Calculated properties

Task: estimate the r2SCANh result for KCo2Se3 (No. 63).
Answer: crystal density 4.32 g/cc and formation energy ΔEcp relative to the most competing phases 139 meV atom⁻¹

Task: estimate the evGW0 result for C3H8S2 (No. 14).
Answer: computed band-gap energy 7.2 eV

Task: estimate the HSE result for ordered Sb2Se2.625S0.375 (No. 2).
Answer: computed band-gap energy 1.5 eV

Q: What does r2SCAN+rVV10 give for ZnInAsSe (No. 115)?
A: The shear modulus G is 27 GPa and the E-modulus is 70 GPa.

Task: estimate the diffusion Monte Carlo on cohesion (with LDA's fixed nodes, against r2SCAN+rVV10) result for Sr3B2S6 (No. 15).
Answer: ΔE_coh (DMC − DFT) -0.20 eV/atom

Task: estimate the r²SCAN result for Y2NiGe (No. 11).
Answer: formation energy -0.7 eV/atom

Q: What does the RPA on formation and cohesion (on r2SCAN's orbitals) give for Fe4Al3Si (No. 123)?
A: The E_coh (RPA) is 4.13 eV/atom and the formation energy E_f at the RPA level is -0.258 eV/atom.

Task: estimate the a learned potential, at 300 K with vibrations, on a structure that the potential relaxed and DFT didn't result for MgAl2O4 spinel (Fd-3m).
Answer: finite-temperature volume V at 300 K (MLIP, vibrations included) 9.45 A^3/atom
Experimentally, it has a volume of 9.87 Å³/atom (diffraction).

Task: estimate the the RPA on formation and cohesion (on r2SCAN's orbitals) result for H-LaBO3 (No. 11).
Answer: formation energy E_f at the RPA level -3.31 eV/atom

Task: estimate the r2SCAN+U result for Ag2ZnMnO4 (No. 10).
Answer: formation energy -1.2 eV/atom

Q: What does r2SCAN+U give for BaV10O17 (No. 15)?
A: The B0 is 176 GPa.

Q: What does r²SCAN give for Ti2Mn4Al3 (P-3m1)?
A: The net spin moment is 0.0 Bohr magnetons per atom.

Task: estimate the r²SCAN result for Co2PS3 (P21).
Answer: cell volume per atom 14 A^3/atom

Q: What does r²SCAN give for Rb2CN2 (No. 12)?
A: The formation energy is -0.6 eV/atom.

Q: What does PBEsol+DMFT at 600 K with a fixed double counting, paramagnetic give for Fe3Al2Si3 (No. 2)?
A: The gap in the paramagnetic DMFT spectral function is 0.2 eV, the highest DMFT-calculated instantaneous local moment along the quantization axis is 1.62 Bohr magnetons and the largest screened local moment along one axis from paramagnetic DMFT is 0.09 Bohr magnetons.
Measurements on Fe3Al2Si3 (P-1) find a band gap of 0.18 eV (polycrystal, Arrhenius plot of resistivity).

Task: estimate the r2SCANh result for PbGaO(BO3) (No. 62).
Answer: cell volume per atom 12 A^3/atom
Experimentally, it has a volume of 12.14 Å³/atom (299 K, diffraction).

Q: What does diffusion Monte Carlo on cohesion (with LDA's fixed nodes, against r2SCAN) give for Sc2S3 (No. 70)?
A: The ΔE_coh (DMC − DFT) is -0.12 eV/atom.

Task: estimate the r²SCAN result for clinopyroxene MgGeO3 (C2/c).
Answer: formation energy -2.4 eV/atom
In experiments on MgGeO3 (phase not stated), the formation enthalpy is -1208.3 kJ/mol (298 K).

Task: estimate the the RPA on the volume (on r2SCAN's orbitals) result for AgIn2AsSe2 (No. 119).
Answer: RPA atomic volume 27.87 A^3/atom

Q: What does r²SCAN give for Zr4Co4Si7 (501) (No. 139) (NM calculation)?
A: The work function φ is 4.2 eV.

Q: What does HSE give for TiSn4O10 (P-1)?
A: The computed band-gap energy is 3.7 eV.

Q: What does r²SCAN give for In2CrS4 (Imma)?
A: The shear modulus G is 24 GPa and the E-modulus is 65 GPa.

Task: estimate the r²SCAN result for Ti3GaC2 (P63/mmc).
Answer: shear modulus G 137 GPa and E-modulus 324 GPa

Q: What does r²SCAN give for K3PtH5 (No. 127)?
A: The net spin moment is 0.0 Bohr magnetons per atom.

Q: What does r²SCAN give for Hf3GeN (No. 63)?
A: The shear modulus G is 102 GPa and the E-modulus is 259 GPa.

Task: estimate the G0W0 with the Wannier-Mott model (from r2SCAN) result for Li2B2Se5 (No. 15) (remark: estimated for the indirect exciton, with the direct one at 2.99 eV, and with the binding by the Wannier-Mott model).
Answer: computed Eg^opt (G0W0+BSE) 2.77 eV

Task: estimate the r²SCAN result for the (331) surface of MnFe7 (Fm-3m).
Answer: E_surf 2.3 J/m^2

Q: What does a photovoltaic cell's simulation (drift-diffusion, with G0W0's gap and AMSET on r2SCAN's bands) give for Ag2BeSiTe4 (I-4) (light: lamp, lifetime: 1, gap: G0W0, bands: semilocal)?
A: The PCE under the lamp is 19.74 %, the open-circuit voltage under lamp illumination is 0.76 V, the short-circuit current per unit incident power under lamp illumination is 344 mA/W and the PV cell fill factor in lamplight is 75 %.

Q: What does r²SCAN give for ZrFe4Al8 (No. 139)?
A: The largest atomic magnetic moment is 1.88 Bohr magnetons, the magnetisation μ0M is 0.404 T, the magnitude of the spin polarisation of the Fermi-level density of states is 9 % and the ferromagnetic stabilization energy relative to the lowest competing magnetic order is 14 meV per magnetic atom.

Task: estimate the r²SCAN result for NaNb6Se8 (10-10) (No. 147).
Answer: E_surf 0.7 J/m^2

Q: What does r²SCAN give for ZrTa2N (No. 129)?
A: The formation energy is -0.9 eV/atom.

Q: What does HSE give for Sr2Hf3O8 (No. 12)?
A: The formation energy is -3.5 eV/atom.